Computed values

## W₃NbSe₆Te₂ [Pm, monoclinic]
PBE+D3(BJ) results
a-axis length: 5.833 angstrom
lattice parameter b: 3.372 angstrom
cell parameter along the c axis: 12.98 angstrom
ρ_calc: 8.935 g/cc
average distance from each atom to its closest neighbor: 2.573 angstrom
interaxial angle β in the conventional cell: 90.75 deg

## Sn₃SSeTe [P3m1, trigonal]
DFT-PBEsol results
remark: doubtful
shear modulus (VRH average): 31.49 GPa
E_VRH: 79.10 GPa
elastic stiffness coefficient c11: 95.27 GPa
elastic stiffness coefficient c12: 28.54 GPa
elastic stiffness coefficient c13: 41.01 GPa
elastic stiffness coefficient c33: 75.12 GPa

## YLi2B2C [I4/mmm]
PET-OMat-S (machine-learned potential) results
ΔEf: -0.21 eV atom⁻¹

## PdNiCo₁₀Fe₂Mn₂ [I4/mmm, tetragonal], -2% equibiaxial strain in (001)
DFT-PBEsol results
remark: doubtful
elastic strain energy: 8.962 meV atom⁻¹

## ordered InSe₀.₇₅S₀.₂₅ [P3m1, trigonal]
PBE+D3(BJ) results
elastic stiffness coefficient c13: 12.97 GPa
elastic stiffness coefficient c33: 35.01 GPa
elastic stiffness coefficient c44: 10.47 GPa
Poisson's ratio νH in the Hill approximation: 0.266

## Cd₂AsI [P3m1, trigonal]
PBE+D3(BJ) results
ΔEf: -0.28 eV atom⁻¹

## ordered W₀.₅Mo₀.₅O₃ [C2/m, monoclinic]
MACE-MPA-0 (machine-learned potential) results
remark: doubtful
shear modulus (VRH average): 110.3 GPa
E_VRH: 279.0 GPa
maximum phonon frequency at Γ (simulation cell): 995.1 1/cm
relative energy E_rel with Cmm2 (form 1) taken as zero: 17.25 meV atom⁻¹
Poisson's ratio νH in the Hill approximation: 0.265
vL (polycrystal): 7.956 km/s

## InTaPCl, sheet, in-plane strain: +3%, biaxial
MACE-MPA-0 (machine-learned potential) results
remark: without LO-TO splitting
maximum zone-center phonon frequency (no LO-TO splitting): 294 1/cm

## ordered In₀.₇₅Ga₀.₂₅AlO₃ [R3, rhombohedral]
DFT-PBEsol results
ΔEf: -2.39 eV atom⁻¹

## AlLaSi [I4₁md, tetragonal], +2% equibiaxial strain in (001)
DFT-PBE results
volume per atom: 23.5 Å3/atom

## Pt₂CoFe [Cmmm, orthorhombic]
EAM (force field) results
volume per atom: 12.8 Å3/atom

## half-Heusler SnPdHf [F4̄3m, cubic]
revPBE results
Poisson's ratio νH in the Hill approximation: 0.293
vL (polycrystal): 4.343 km/s
transverse acoustic velocity vT in polycrystalline form: 2.351 km/s
Debye temperature from elastic constants: 279.1 K

## NiCoGe₂ [Pmn2₁, orthorhombic]
DFT-PBE results
volume per atom: 13.5 Å3/atom

## Sn₄PbS₅ [I4/mmm, tetragonal]
DFT-PBEsol results
a-axis length: 4.084 angstrom
cell parameter along the c axis: 28.89 angstrom
ρ_calc: 5.805 g/cc
average distance from each atom to its closest neighbor: 2.843 angstrom
experiment: Sn4PbS5 (montesite): density = 5.66 g/cm³ (natural, massive; species status uncertain)

## HfAl₂CaO₆ [R32, rhombohedral], at 7.5 gigapascals
GLLB-SC results
theoretical Eg: 6.85 eV

## Pb2InTaO6 [Pmm2]
r2SCAN+rVV10 results
remark: doubtful
reciprocal of the direction-averaged inverse hole effective mass: 0.735 mₑ

## ReVTa [Imma, orthorhombic], ε = +2% along [001], all other strain components zero
DFT-PBE results
theoretical Eg: 0.00 eV

## Zn2Cd2O3S [P4/mmm]
MACE-MPA-0 (machine-learned potential) results
ΔEf: -0.98 eV atom⁻¹

## ordered Si₀.₅Ge₂.₅N₄ [Pm, monoclinic], -0.75% strain applied along the [001] axis
DFT (r2SCAN) results
a-axis length: 7.973 angstrom
lattice parameter b: 3.054 angstrom
cell parameter along the c axis: 7.921 angstrom
ρ_calc: 4.983 g/cc
average distance from each atom to its closest neighbor: 1.803 angstrom
shortest center-to-vertex distance in the N coordination polyhedron: 1.731 angstrom

## NiAs-type MoN [P63/mmc]
DFT (r2SCAN) results
remark: doubtful
mean magnitude of the group velocity on the Fermi surface: 3.455 10⁵ m/s

## lutetium monosilicate (Lu₂SiO₅) [P2₁/c, monoclinic], -2.25% biaxial strain in (001), no Poisson relaxation
PET-OMat-S (machine-learned potential) results
elastic strain energy: 15.45 meV atom⁻¹
mean in-plane normal stress in the tension-positive convention: -9.454 GPa

## cubic strontium titanium trioxide [Pm3̄m, cubic], +4.5% biaxial strain in (001), no Poisson relaxation
hybrid DFT (HSE06) results
theoretical Eg: 3.08 eV
experiment: unstrained SrTiO3 (perovskite, Pm-3m): band gap = 3.25 eV (indirect)

## ordered HfS₁.₅Se₀.₅ [P3m1, trigonal]
r2SCAN+rVV10 results
remark: doubtful: it includes the strain energy of another functional's geometry
ΔEf: -1.79 eV atom⁻¹

## Cu₇MnSb₄ [Amm2, orthorhombic], +1% strain applied along the [001] axis
PET-OMat-S (machine-learned potential) results
elastic strain energy: 0.539 meV atom⁻¹
uniaxial stress (+ tensile, − compressive): 1.037 GPa

## HgCd₂S₂Se [P3m1, trigonal]
hybrid DFT (HSE06) results
theoretical smallest valence-to-conduction band gap at the same k-point: 1.039 eV

## alpha-tin(II) oxide, -1% equibiaxial strain in (001)
vdW-DF results
remark: doubtful: it relaxed to a cell whose proportions differ from the given one's by over 8%
volume per atom: 21.1 Å3/atom
experiment: unstrained SnO (P4/nmm): volume = 17.46 Å³/atom (diffraction)

## willemite-II Si3N4 [I-43d], +2.4% uniaxial strain along [001], other dimensions held
DFT-PBE results
average distance from each atom to its closest neighbor: 1.767 angstrom
shortest center-to-vertex distance in the Si coordination polyhedron: 1.766 angstrom
distance from Si to its farthest first-shell neighbor: 1.771 angstrom

## Ge3Si [P-6m2]
DFT-PBEsol results
volume per atom: 22.2 Å3/atom

## NiPtRu₂ [Cmmm, orthorhombic], at the lattice parameters of Fe₂PtNi
DFT (r2SCAN) results
N(E) within ~0.2 eV of EF: 1.284 states/eV per atom
mean magnitude of the group velocity on the Fermi surface: 4.068 10⁵ m/s
electron spin polarization in an energy window around EF: -0.69 %
largest atomic spin magnetic moment: 0.064 Bohr magnetons

## WNbO₅ [I4mm, tetragonal], at 2 gigapascals
PET-OMat-S (machine-learned potential) results
volume per atom: 18.9 Å3/atom

## SnSi4Ge5 [R3m], -2% biaxial strain in the (0001) plane
AM05 results
N(E) within ~0.2 eV of EF: 0.084 states/eV per atom

## CoMnO2 [R-3m]
LAK results
N(E) within ~0.2 eV of EF: 1.040 states/eV per atom
mean magnitude of the group velocity on the Fermi surface: 0.778 10⁵ m/s
electron spin polarization in an energy window around EF: 100 %
largest atomic spin magnetic moment: 4.421 Bohr magnetons